Simulation summary

According to PW91, CoAgZn2 (P4/mmm) (-1% biaxial strain in the (001) plane) (remark: doubtful) has a density of states within about 0.2 eV of the Fermi level of 0.573 states/eV per atom.
At the GGA-PBEsol level, GdRu2Si2 (I4/mmm) shows a density of states within about 0.2 eV of the Fermi level of 0.541 states/eV per atom, a spin polarisation near the Fermi level of -10.85 % and a largest spin moment on one atom of 6.813 μB. When it is measured, the ordered moment is 6.98 μB (for Gd, at 5 K, by neutron diffraction, on a powder).
At the GGA-PBE level, Ti2TaVSi4 (Pmmm) shows a density of states within about 0.2 eV of the Fermi level of 0.574 states/eV per atom.
At the SCAN level, Ru (ruthenium) (Fm-3m) shows a density of states within about 0.2 eV of the Fermi level of 1.048 states/eV per atom and a mean Fermi velocity of 6.902 10⁵ m/s.
According to GGA-PBEsol, AgIn (Imma) has a density of states within about 0.2 eV of the Fermi level of 0.319 states/eV per atom and a mean Fermi velocity of 10.66 10⁵ m/s.
According to GGA-PBEsol, Mn2Fe3 (Fmmm) (+1.2% uniaxial strain along [010]) has a density of states within about 0.2 eV of the Fermi level of 1.316 states/eV per atom, a spin polarisation near the Fermi level of 48.40 %, a largest spin moment on one atom of 2.228 μB, an energy relative to the unstrained cell of 1.326 meV/atom and a uniaxial stress, positive in tension of 3.296 GPa.
According to DFT-LDA, CoCuNiSn (F-43m) has a density of states within about 0.2 eV of the Fermi level of 0.876 states/eV per atom, a mean Fermi velocity of 3.541 10⁵ m/s, a spin polarisation near the Fermi level of -16.68 % and a largest spin moment on one atom of 0.283 μB.
At the PBEsol+D3(BJ) level, a two-dimensional crystal of ZnGeSe3 shows a density of states within about 0.2 eV of the Fermi level of 0.317 states/eV per atom.
At the PW91 level, InLiO (P4/mmm) (at 10 GPa) shows a density of states within about 0.2 eV of the Fermi level of 0.137 states/eV per atom.
According to DFT-LDA, Al4Se3Te3 (P2/m) (+1.5% biaxial strain in the (001) plane) has a density of states within about 0.2 eV of the Fermi level of 0.163 states/eV per atom.
At the WC level, MoRe6Co (P-6m2) (+1% biaxial strain in the (11-20) plane) (remark: doubtful: the average over energy may be far from the value at the Fermi level itself, and can even change the other way) shows a density of states within about 0.2 eV of the Fermi level of 0.858 states/eV per atom.
According to GGA-PBEsol, Ti2SiGe (C2/m) (+3.6% shear strain between [001] and [010]) has a density of states within about 0.2 eV of the Fermi level of 0.573 states/eV per atom, a mean Fermi velocity of 3.666 10⁵ m/s, an energy relative to the unstrained cell of 2.734 meV/atom and a shear stress of 1.791 GPa.
According to SCAN, RuTiCN (P63mc) (at 4 GPa) has a density of states within about 0.2 eV of the Fermi level of 0.415 states/eV per atom.
At the DFT-LDA level, Heusler YAu2In shows a density of states within about 0.2 eV of the Fermi level of 0.429 states/eV per atom and a mean Fermi velocity of 8.310 10⁵ m/s.
At the DFT-LDA level, TaW3 (Pm-3n) (-1% biaxial strain in the (110) plane) shows a density of states within about 0.2 eV of the Fermi level of 0.659 states/eV per atom, an energy relative to the unstrained cell of 4.205 meV/atom and a mean in-plane stress, positive in tension of -4.284 GPa.
According to revPBE, SnAl2SiO6 (P-6m2) (at 3 GPa) has a density of states within about 0.2 eV of the Fermi level of 0.214 states/eV per atom.
At the GGA-PBEsol level, SiAl (Cmmm) (on the lattice of GeAl) shows a density of states within about 0.2 eV of the Fermi level of 0.468 states/eV per atom and a mean Fermi velocity of 13.46 10⁵ m/s.
At the GGA-PBE level, B2 TiAu shows a density of states within about 0.2 eV of the Fermi level of 1.171 states/eV per atom, a mean Fermi velocity of 2.726 10⁵ m/s, a spin polarisation near the Fermi level of 24.87 %, a shear modulus (Hill average) of 33.62 GPa, a Young's modulus (Hill average) of 93.10 GPa and an elastic constant C11 of 149.4 GPa.
According to LDA (VWN), HfNiAl2 (I4/mmm) (at 4.5 GPa) has a density of states within about 0.2 eV of the Fermi level of 0.629 states/eV per atom.
At the GGA-PBEsol level, IrCo2Ni (P-6m2) shows a density of states within about 0.2 eV of the Fermi level of 1.296 states/eV per atom, a mean Fermi velocity of 2.634 10⁵ m/s, a spin polarisation near the Fermi level of -25.87 %, a largest spin moment on one atom of 1.700 μB, a Drude plasma energy (mean over directions) of 5.564 eV and a Drude plasma energy (in the basal plane) of 6.006 eV.
According to rev-vdW-DF2, Ir2PdNiSi4 (Pm) has a density of states within about 0.2 eV of the Fermi level of 0.268 states/eV per atom.
According to DFT-LDA, fcc cobalt has a density of states within about 0.2 eV of the Fermi level of 1.217 states/eV per atom, a mean Fermi velocity of 3.568 10⁵ m/s, a spin polarisation near the Fermi level of -73.62 % and a largest spin moment on one atom of 1.643 μB. As measured, Co (cubic close-packed (fcc), nanocrystalline, Fm-3m) has an ordered moment of 1.8 μB (film, 21.6 nm, for Co, 300 K, SQUID magnetometry).
According to optB88-vdW, CoV2 (Fm-3m) has a density of states within about 0.2 eV of the Fermi level of 1.736 states/eV per atom and a mean Fermi velocity of 2.257 10⁵ m/s.
At the DFT-LDA level, HfZr4CN4 (Imm2) (+2.25% shear strain between [100] and [001]) shows a density of states within about 0.2 eV of the Fermi level of 0.305 states/eV per atom.